Calculated properties

intermetallic TiNbRu<sub>2</sub> [P4/mmm, no. 123] by PET-OMat-S (machine-learned potential) -> ΔH<sub>f</sub> -0.46 eV/atom
Y<sub>2</sub>Sc<sub>3</sub>AlN<sub>6</sub> (yttrium scandium aluminum nitride) [C2/m, no. 12], neutral N<sub>i</sub> defect, 36 atoms per supercell by DFT (PBE) -> largest atomic shift in the host crystal 0.834 Å
Ge<sub>7</sub>Si<sub>3</sub> [Cm, no. 8], neutral V<sub>Ge</sub> defect (site 3 of 4), 30-site supercell, μ_Ge at the Ge-rich limit by DFT (PBE) (remark: doubtful: it includes the strain energy of another functional's geometry) -> energy of formation 2.17 eV
SiGeO4 [P63mc] by rigid-ion Morse (force field) (remark: doubtful: the cell and its end members may not have kept one structure) -> alloy formation enthalpy from the P63/mmc parent compounds SiO<sub>2</sub> and GeO<sub>2</sub> 6.310 meV atom⁻¹
MnTiO3 [R3c] by DFT-LDA -> largest local spin magnetic moment μ<sub>spin</sub> 4.431 Bohr magnetons; vs lab value: ordered moment = 3.9 μB (for Mn, 2 K, neutron diffraction)
WCrSi<sub>4</sub> (tungsten chromium silicide) [Cmmm, no. 65], (100) facet, 8.9 Å thin film by SevenNet-0 (machine-learned potential) -> γ<sub>surf</sub> 1.34 J/m²
NbWSe3Te [P3m1], Br substituting for Se (site 3 of 3), 1 in 12 by PBE+D3(BJ) (remark: doubtful: the average over energy may be far from the value at the Fermi level itself, and can even change the other way) -> near-Fermi-level density of states (DOS, window half-width ≈ 0.4 eV) 0.538 states/eV per atom
potassium iron trifluoride [I4/mcm, no. 140], neutral V<sub>F</sub> defect (site 2 of 2), 30 atoms per supercell by DFT (PBEsol) -> average outward displacement of the defect's nearest neighbors -0.128 Å, largest atomic shift in the host crystal 0.149 Å
Fe [Fd-3m], (001) surface, 7.7 Å film by PET-OMat-S (machine-learned potential) -> γ<sub>surf</sub> 2.56 J/m²; vs lab value: Fe (bcc, Im-3m): mean surface energy = 2.1 J/m²
BeZnO<sub>2</sub> (beryllium zinc oxide) [Cm, no. 8] by DFT (PBE) -> average volume per atom 9.4 Å3/atom
SnSiC<sub>2</sub> [P3m1, no. 156], neutral C<sub>i</sub> defect, 36-atom supercell, referenced to the pure elements by DFT (PBE) -> energy of formation 3.72 eV
ZrGe<sub>2</sub>Si<sub>3</sub>O<sub>12</sub> [P1, no. 1] by B3LYP -> calculated energy gap 6.57 eV
KSnAs (potassium tin arsenide) [P6<sub>3</sub>mc, no. 186], (10-10) facet, 7.1 Å thin film by DFT (PBEsol) -> calculated minimum vertical band gap 0.649 eV
zinc-blende GaP [F-43m], (110) surface, 11.7 Å film by HSE06 hybrid DFT -> conduction band minimum below the vacuum level 3.89 eV; vs lab value: electron affinity = 3.74 eV ((110) face, photoemission ionisation energy less the band gap)
δ′-niobium mononitride (10-10) surface, 5.1 Å thin film by DFT (PBEsol) -> vacuum work function 3.60 eV; vs lab value: NbN (phase not stated): work function = 3.92 eV
Mn<sub>3</sub>Fe<sub>3</sub>Sb<sub>2</sub>P [P-6, no. 174] by r2SCAN meta-GGA -> average volume per atom 14.6 Å3/atom
chalcopyrite AGSe by PET-MAD-S 1.6 (machine-learned potential) -> average volume per atom 24.9 Å3/atom; vs lab value: volume = 24.42 Å³/atom (diffraction)
β-MoNi<sub>4</sub> by DFT (PBE) -> a 5.728 Å, cell parameter along the c axis 3.560 Å, mass density 9.402 g/cm^3, average nearest-neighbor distance 2.537 Å, shortest interatomic distance 2.536 Å; vs lab value: a = 5.73, c = 3.57 Å (D1a)
PdNiSi<sub>2</sub> (palladium nickel silicide) [P2<sub>1</sub>, no. 4], (100) facet, 13.6 Å thin film by DFT (PBE) -> vacuum work function 4.80 eV
iridium dioxide [P4<sub>2</sub>/mnm, no. 136], Sb<sub>Ir</sub> defect, 25% Sb doping by MS2 (remark: doubtful: the average over energy may be far from the value at the Fermi level itself, and can even change the other way) -> near-Fermi-level density of states (DOS, window half-width ≈ 0.4 eV) 0.352 states/eV per atom
B2 IrAl [Pm-3m], (110) surface, 19.0 Å film by DFT-LDA -> near-Fermi-level density of states (DOS, window half-width ≈ 0.2 eV) 0.240 states/eV per atom
HfTiSi2C4 [P3m1] by DFT (PBE) -> average volume per atom 12.5 Å3/atom
Cs<sub>2</sub>Au<sub>2</sub>I<sub>5</sub>Br [Fmm2, no. 42] by DFT (PBE) -> ΔH<sub>f</sub> -0.88 eV/atom
rutile hafnia (001) surface [P4<sub>2</sub>/mnm, no. 136], 9.7 Å thin film by DFT (PBE) -> γ<sub>surf</sub> 1.62 J/m²
rhombohedral bismuth (11-20) surface, 13.7 Å thin film by DFT-LDA -> vacuum work function 4.34 eV; vs lab value: Bi (R-3m): work function = 4.17 eV (contact potential)
TaNbAsP (100) surface [Imm2, no. 44], 8.3 Å thin film by DFT (PBE) -> vacuum work function 4.69 eV
Mn<sub>2</sub>NiPtCl<sub>8</sub> (manganese nickel platinum chloride), two-dimensional (2D) nanosheet by revPBE (remark: not the ground state) -> conduction band minimum below the vacuum level 5.76 eV
Ba2ZrTiO6 [Fm-3m], neutral Zr vacancy, 40-atom cell by DFT (PBE) (remark: doubtful: the moment doesn't fit the electron count, so bands are partly filled on this k-mesh) -> net spin magnetization integrated over the cell 3.333 Bohr magnetons, largest local spin magnetic moment μ<sub>spin</sub> 0.327 Bohr magnetons
Si<sub>6</sub>C<sub>5</sub>Ge [P31m, no. 157] by r2SCAN meta-GGA -> a 5.556 Å, cell parameter along the c axis 5.276 Å
rock salt titanium mononitride (001) surface, 8.3 Å thin film by rev-vdW-DF2 (remark: doubtful: it includes the strain energy of another functional's geometry) -> γ<sub>surf</sub> 1.64 J/m²
TiZrCN [P4/mmm], (110) surface, 11.2 Å film by WC -> calculated energy gap 0.00 eV
Pd3B [Pnma], (001) surface, 12.1 Å film by DFT (PBEsol) -> vacuum work function 5.05 eV